Computed values

HSE06@PBE gives monoclinic YInGa4N6 (Cm) (+1.2% (010) biaxial strain) a computed direct band gap of 2.405 eV.
In the lab, Ni2SiO4 (Fd-3m) shows a volume of 9.30 Å³/atom (293 K, diffraction). rigid-ion Morse (force field) gives Ni2SiO4 spinel a volume per atom of 9.5 A^3/atom.
optB88-vdW gives orthorhombic YAlO3 (Pnma) a computed band-gap energy of 5.62 eV.
Experiment gives Li3Sb (P63/mmc) a density of 2.98 g/cm³ (α, Na3As type, X-ray density) and a = 4.71, c = 8.33 Å (DO18). DFT-PBEsol gives hexagonal Li3Sb a volumetric mass density of 3.071 g/cc, an average nearest-neighbor distance of 2.681 angstrom, a cell parameter a of 4.643 angstrom, a unit cell dimension c of 8.258 angstrom and an average distance from the Li site to its first coordination shell of 2.942 angstrom.
GLLB-SC gives a 2D slab of InCl a computed band-gap energy of 4.69 eV.
DFT (LDA) gives hexagonal ZnSiN2 (P-6m2) (at a pressure of 3 GPa) a volume per atom of 10.9 A^3/atom.
PET-OMAD-S (machine-learned potential) predicts that rhombohedral Al2NP (R3m) (-0.5% uniaxial deformation along [1-100]) has a lowest zone-center optical phonon frequency (negative if imaginary) of 162.2 cm⁻¹.
PBE+D3(BJ) gives trigonal Hf2ZrSSe5 (P3m1) (-1.6% (0001) biaxial strain) a cell parameter a of 3.650 angstrom, a unit cell dimension c of 18.15 angstrom, a volumetric mass density of 6.938 g/cc, an average nearest-neighbor distance of 2.634 angstrom, a distance from sulfur to the closest atom in its first coordination shell of 2.545 angstrom and a d_max from S to its first coordination shell of 2.545 angstrom.
DFT-r2SCAN predicts that trigonal Ag2MnV3O8 (P31c) has a largest atomic spin magnetic moment of 4.410 Bohr magnetons.
DFT-PBEsol gives orthorhombic Pb2BiTaO6 (Amm2) (+0.5% (001) biaxial strain) a harmonic mean of the directional hole effective masses of 0.586 m0, a total energy per atom referenced to zero strain of 0.304 meV/atom and a mean in-plane normal stress in the tension-positive convention of 0.632 GPa.
As measured, ZrS2 (hexagonal, P-3m1) has a density of 3.82 g/cm³ (theoretical density). DFT-PBEsol predicts that cubic ZrS2 (Fm-3m) has a volumetric mass density of 4.360 g/cc, an average nearest-neighbor distance of 2.678 angstrom, a cell parameter a of 6.186 angstrom and a ⟨d⟩ from the S site to its 4 NNs of 2.678 angstrom.
DFT-PBEsol predicts that rhombohedral CaFe2ZrO6 (R32) has a ΔE_f of -2.23 eV/atom.
DFT-PBEsol gives cubic K3MoF6 (Fm-3m) (at a pressure of 15 GPa) a volume per atom of 14.6 A^3/atom.
HSE06@PBE gives GeSiO4 (Cmmm) (+1.5% shear strain between [001] and [010]) a computed band-gap energy of 4.63 eV.
DFT-PBEsol predicts that monoclinic Ag2CO3 (-2.4% uniaxial deformation along [010]) has a total energy per atom referenced to zero strain of 2.197 meV/atom and a longitudinal stress in uniaxial tension (+) or compression (−) of -2.275 GPa.
WC gives orthorhombic Cu2PbP2Cl2 (Fmm2) a DOS within ~0.2 eV of E_F of 0.328 states/eV per atom.
PBE+U predicts that rhombohedral Ca7MnRh2O12 (R32) has a cell parameter a of 9.314 angstrom and a unit cell dimension c of 11.10 angstrom.
Measurements on GeTe (Fm-3m) find a volume of 26.81 Å³/atom (diffraction). DFT-PBEsol gives cubic GeTe a volume per atom of 25.8 A^3/atom.
DFT-PBEsol gives sigma-phase Ta2Al (-1% uniaxial deformation along [110]) a volume per atom of 16.6 A^3/atom.
PET-OMAD-S (machine-learned potential) gives orthorhombic ordered Ta0.6Nb0.4N (Amm2) (-0.5% (001) biaxial strain) a total energy per atom referenced to zero strain of 1.229 meV/atom and a mean in-plane normal stress in the tension-positive convention of -3.566 GPa.
DFT-r2SCAN predicts that hexagonal WReS4 (P-6m2) has a DOS within ~0.2 eV of E_F of 0.583 states/eV per atom.
DFT-PBEsol predicts that tetragonal Rh2NiAgAl12 (I4/mmm) has a DOS within ~0.4 eV of E_F of 0.360 states/eV per atom.
DFT-PBEsol predicts that zinc-blende InAs (F-43m) (+4.5% shear strain between [001] and [110]) has an average nearest-neighbor distance of 2.621 angstrom, a distance from indium to the closest atom in its first coordination shell of 2.621 angstrom and a d_max from In to its first coordination shell of 2.657 angstrom.
DFT (LDA) gives monoclinic LiAgCuS2 (C2/m) (with the lattice vectors of LiAgCuSe2) a DOS within ~0.2 eV of E_F of 0.337 states/eV per atom.
DFT-PBE gives MgAl2O4 (Imma) (+2.4% biaxial strain in the (010) plane) a total energy per atom referenced to zero strain of 13.80 meV/atom and a mean in-plane normal stress in the tension-positive convention of 9.324 GPa.
GW (G₀W₀@PBEsol) gives hexagonal ordered ScIn0.5Ga0.5O3 (P-6m2) a computed band-gap energy of 3.87 eV.
DFT-PBE gives LaRu2P2 (I4/mmm) (-2.4% biaxial strain in the (110) plane) a DOS within ~0.2 eV of E_F of 0.513 states/eV per atom, a total energy per atom referenced to zero strain of 18.51 meV/atom and a mean in-plane normal stress in the tension-positive convention of -7.018 GPa.
DFT-r2SCAN gives tetragonal Ag2In2AsF (P4mm) (at a pressure of 10 GPa) a DOS within ~0.2 eV of E_F of 0.251 states/eV per atom.
SCAN predicts that trigonal HfTi2MoN4 (P3m1) (remark: doubtful: it includes the strain energy of another functional's geometry) has a ΔE_f of -1.45 eV/atom.
DFT-PBE predicts that zincblende ZnSe (-3% (001) biaxial strain) has a total energy per atom referenced to zero strain of 9.377 meV/atom and a mean in-plane normal stress in the tension-positive convention of -2.205 GPa.
HSE06@PBE predicts that a 2D slab of ordered GaSe0.5S0.5 (remark: doubtful) has an electron affinity (EA) of 3.56 eV.
As measured, Mg0.5Zn0.5O (alloy, P63mc) has a band gap of 4.5 eV (film). DFT-PBEsol predicts that rhombohedral ordered Mg0.5Zn0.5O (R-3m) (+2% (0001) biaxial strain) has a computed direct band gap of 2.762 eV.